First-principles data

Within r²SCAN, B2GaP3 (No. 156) (-1.6% biaxial strain in the (0001) plane) is found to have an energy relative to the unstrained cell of 7.342 meV/atom and a mean in-plane stress, positive in tension of -5.174 GPa.
xenotime YPO4 (I41/amd) was studied in r2SCAN+rVV10, where its theoretical band gap equals 6.60 eV. Experiment gives it an optical gap of 8.55 eV (powder, 7 K, exciton peak in VUV luminescence excitation spectrum).
NaLiBF5 (C2/c) was studied in vdW-DF-cx (remark: doubtful: the cell and its end members may not have kept one structure), where its energy of mixing from Li2BF5 and Na2BF5 in the I41/amd structure equals -4.245 meV/atom.
La4S3Sb2 (No. 164) was studied in rVV10, where its hole mass (harmonic mean over directions) equals 0.461 m_e, its elastic constant C11 equals 79.55 GPa, its elastic constant C12 equals 31.08 GPa, its elastic constant C13 equals 21.57 GPa and its elastic constant C33 equals 37.06 GPa.
Within r²SCAN, GaBP2 (Pmc21) is found to have a volume of 15.6 Å³/atom.
Co2Al2SiGe (Imma) was studied in MACE-MPA-0 (machine-learned potential) (remark: without LO-TO splitting), where its top optical phonon equals 386 cm-1.
Within HSE06, Al2CaF2O8Si2Sr (No. 5) (-2.25% biaxial strain in the (010) plane, other dimensions held) is found to have a theoretical band gap of 7.49 eV.
HfN4Ta4Zr3 (No. 107) was studied in PBEsol, where its density of states within about 0.4 eV of the Fermi level equals 0.443 states/eV per atom, its shear modulus (Hill average) equals 104.9 GPa, its Young's modulus (Hill average) equals 273.5 GPa, its highest zone-centre vibration of the computed cell equals 587.8 cm⁻¹, its energy of mixing from ZrTaN and HfTaN in the P4/nmm structure equals 0.592 meV/atom and its Poisson's ratio (Hill average) equals 0.304.
Within HSE06, Pb2ScNbO6 (lead scandium niobate) (No. 123) (remark: doubtful: it includes the strain energy of another functional's geometry) is found to have an energy of formation of -2.34 eV/atom.
Within PBEsol, hexagonal zirconium monoxide (+1.6% uniaxial strain along [1-100], other dimensions held) is found to have a lowest optical phonon at the zone centre (negative if imaginary) of 187.2 cm⁻¹.
Within HISS, BaCa (No. 123) is found to have a theoretical band gap of 0.00 eV.
Br4LiMn (No. 82) was studied in AM05 (remark: doubtful), where its hole mass (harmonic mean over directions) equals 2.649 m_e.
AuSn2 (No. 166) (+1.5% shear strain between [11-20] and [0001]) was studied in PET-OMat-S (machine-learned potential) (remark: doubtful: this method may have relaxed the cell to another structure than the given one), where its lowest optical phonon at the zone centre (negative if imaginary) equals 89.54 cm⁻¹.
Within HSEsol, Ag3CuFr2Rb2Te4 (No. 8) is found to have a volume of 34.6 Å³/atom.
AlNbO4 (aluminium niobate) (No. 30) was studied in TPSS, where its hole mass (harmonic mean over directions) equals 2.021 m_e.
Within PBEsol, LaO2ScSe2 (No. 41) is found to have an energy of formation of -2.46 eV/atom.
Al2O6TiZn (No. 146) was studied in r²SCAN, where its volume equals 9.3 Å³/atom.
Within HSE06, Ir2PtRh (No. 25) is found to have a density of states within about 0.2 eV of the Fermi level of 0.792 states/eV per atom and a mean Fermi velocity of 5.745 10⁵ m/s.
Within HSEsol, Cl5Cs2OW (No. 107) is found to have a density of states within about 0.2 eV of the Fermi level of 0.426 states/eV per atom.
Ir7Ti (No. 225) (-2% biaxial strain in the (001) plane) was studied in OFR2, where its volume equals 13.8 Å³/atom.
Within HSE06, Ir2SbAsSe2 (P21) (-0.75% uniaxial strain along [001]) is found to have a theoretical smallest direct gap of 2.119 eV.
marcasite-type iron diselenide (at 8 GPa) was studied in HSE06 (remark: doubtful: the k-points may have missed a band edge, or a crossing of bands), where its theoretical band gap equals 1.64 eV. In experiments on FeSe2 (Pnnm) at ambient pressure, the band gap is 0.9 eV.
Within HSE06, Mo2NbSe2Te4 (No. 156) (at 4.5 GPa) is found to have a density of states within about 0.2 eV of the Fermi level of 0.324 states/eV per atom.
AsBiLu2 (No. 166) was studied in r²SCAN, where its volume equals 26.1 Å³/atom.